Q: What does TPSS give for ScPb2TaO6 (Amm2)?
A: The calculated minimum vertical band gap is 2.801 eV.

Task: estimate the PBE0@PBE result for La4Zr3O12 (R-3, #148) (+1.6% biaxial strain parallel to (10-10)).
Answer: calculated minimum vertical band gap 6.693 eV

Task: estimate the PBEsol result for an isolated sheet of platinum(IV) selenide (in the unit cell of PtS2).
Answer: calculated minimum vertical band gap 1.288 eV

Task: estimate the PBE0 result for rock-salt strontium monotelluride (ε_biax = -3.6% in the (111) plane, all other strains zero).
Answer: calculated minimum vertical band gap 3.641 eV
Experimentally, unstrained SrTe (Fm-3m) has a smallest direct gap of 3.6 eV (optical spectroscopy).

Task: estimate the HSE06@PBE result for PbCd2F6 (I4/mmm, #139).
Answer: calculated minimum vertical band gap 4.873 eV

Q: What does HSE03 give for an isolated sheet of gallium(II) telluride?
A: The calculated minimum vertical band gap is 2.154 eV.

Task: estimate the GW (G₀W₀@LDA) result for wurtzite BeO (P63mc) (+0.8% biaxial strain in the (10-10) plane).
Answer: calculated minimum vertical band gap 10.48 eV
In experiments on unstrained BeO (wurtzite, P63mc), the band gap is 10.6 eV.

Q: What does PBE+D3(BJ) give for ordered Ga0.5Al0.5P0.5Sb0.5 (P3m1, #156)?
A: The calculated minimum vertical band gap is 0.251 eV.